First-principles data

Compound	Space group	experiment	Functional	Longitudinal sound velocity [km s⁻¹]	Transverse acoustic velocity [km s⁻¹]	Θ$_D$ [K]
LiCa3OsO6	R-3c	-	r2SCAN+D4	6.17	3.49	503
La$_2$O$_2$(SO$_4$)	#15	Debye temperature 360 K (powder, calorimetric, common value for Y, La and Eu compounds, +/-50 K, heat-pulse calorimetry)	DFT (PBEsol)	5.47	2.72	380
Pd	Fm-3m	longitudinal speed of sound 4.68 km/s, transverse speed of sound 1900 m/s, or 1.9 km/s (fcc), Debye temperature 275 K (fcc, 298 K, calorimetric)	r2SCAN+rVV10	4.83	2.28	309
phenakite-type Li$_2$MoO$_4$	-	-	r2SCAN+D4	4.81	2.41	336
hexagonal Pd$_2$Si	-	Debye temperature 337 K (calorimetric, low-temperature specific heat)	AM05	5.43	2.47	337
B3 AlP	-	Debye temperature 687 K (300 K)	MS2	8.31	4.74	569
D03 Fe$_3$Si	-	Debye temperature 501 K (from elastic constants at 0 K)	r2SCAN+rVV10	5.88	2.76	374
fluorite-type AuIn$_2$	-	Debye temperature 187 K	vdW-DF2	2.12	0.964	104